1. La₂Au₆Al [P-3m1, No. 164]: PBEsol G_VRH 23.75 GPa, E_VRH 66.34 GPa, elastic tensor component C11 130.8 GPa, elastic tensor component C12 79.62 GPa, elastic tensor component C13 102.8 GPa, elastic tensor component C33 144.5 GPa
2. IrPb₂ [Fm-3m, No. 225]: PET-MAD-S 1.6 (machine-learned potential) G_VRH 28.86 GPa, E_VRH 78.06 GPa, elastic tensor component C11 132.0 GPa, elastic tensor component C12 66.30 GPa, elastic tensor component C44 26.45 GPa, Poisson's ratio from the Hill-averaged bulk and shear moduli 0.352
3. Sr6TaS8 [Fm-3m]: SevenNet-0 (machine-learned potential) G_VRH 22.84 GPa, E_VRH 58.83 GPa, elastic tensor component C11 91.29 GPa, elastic tensor component C12 23.79 GPa, elastic tensor component C44 17.50 GPa, Poisson's ratio from the Hill-averaged bulk and shear moduli 0.288
4. MoCo₂Cu [I4/mmm, No. 139]: MACE-MPA-0 (machine-learned potential) G_VRH 111.9 GPa, E_VRH 290.5 GPa, elastic tensor component C11 342.4 GPa, elastic tensor component C12 160.6 GPa, elastic tensor component C13 203.1 GPa, elastic tensor component C33 341.6 GPa
5. CaCu₆Ga₂ [P4/mmm, No. 123], lattice parameters set to CaCu₆Si₂ values: PET-OMAD-S (machine-learned potential) G_VRH 37.85 GPa, E_VRH 102.9 GPa, elastic tensor component C11 194.9 GPa, elastic tensor component C12 40.00 GPa, elastic tensor component C13 122.0 GPa, elastic tensor component C33 177.8 GPa
6. AlB2-type tantalum diboride [P6/mmm, No. 191], lattice parameters set to MoB₂ values: PET-OMat-S (machine-learned potential) G_VRH 190.6 GPa, E_VRH 474.0 GPa, elastic tensor component C11 619.2 GPa, elastic tensor component C12 93.82 GPa, elastic tensor component C13 253.3 GPa, elastic tensor component C33 355.7 GPa; vs measured: unstrained TaB2 (P6/mmm): shear modulus 228 GPa (powder), Young's modulus 478 GPa (ceramic, 298 K, extrapolated to zero porosity)
7. Cu4As6N12O [I-43m]: MACE-MPA-0 (machine-learned potential) G_VRH 28.18 GPa, E_VRH 77.07 GPa, elastic tensor component C11 122.5 GPa, elastic tensor component C12 84.15 GPa, elastic tensor component C44 36.46 GPa, Poisson's ratio from the Hill-averaged bulk and shear moduli 0.367
8. strontium tungsten oxide [I4₁/amd, No. 141], lattice parameters set to BaWO₄ values: PBEsol G_VRH 16.82 GPa, E_VRH 42.41 GPa, elastic tensor component C11 52.74 GPa, elastic tensor component C12 5.32 GPa, elastic tensor component C13 20.52 GPa
9. Ti2Ir2Co2ZnGa [P-4m2]: PET-OMat-S (machine-learned potential) G_VRH 60.38 GPa, E_VRH 164.3 GPa, elastic tensor component C11 311.3 GPa, elastic tensor component C12 98.92 GPa, elastic tensor component C13 180.2 GPa, elastic tensor component C33 233.1 GPa
10. TiMoN₂ [P6₃/mmc, No. 194]: PET-OMat-S (machine-learned potential) G_VRH 191.2 GPa, E_VRH 475.9 GPa, elastic tensor component C11 538.0 GPa, elastic tensor component C12 180.1 GPa, elastic tensor component C13 188.7 GPa, elastic tensor component C33 608.1 GPa
11. Co5Al3 [P3m1]: PET-OMat-S (machine-learned potential) G_VRH 64.79 GPa, E_VRH 168.8 GPa, elastic tensor component C11 224.2 GPa, elastic tensor component C12 110.8 GPa, elastic tensor component C13 80.36 GPa, elastic tensor component C33 297.2 GPa
12. ScY₆GaN₈ [P3m1, No. 156]: SevenNet-0+D3(BJ) (machine-learned potential) G_VRH 42.31 GPa, E_VRH 115.2 GPa, elastic tensor component C11 175.9 GPa, elastic tensor component C12 140.5 GPa, elastic tensor component C13 89.12 GPa, elastic tensor component C33 255.3 GPa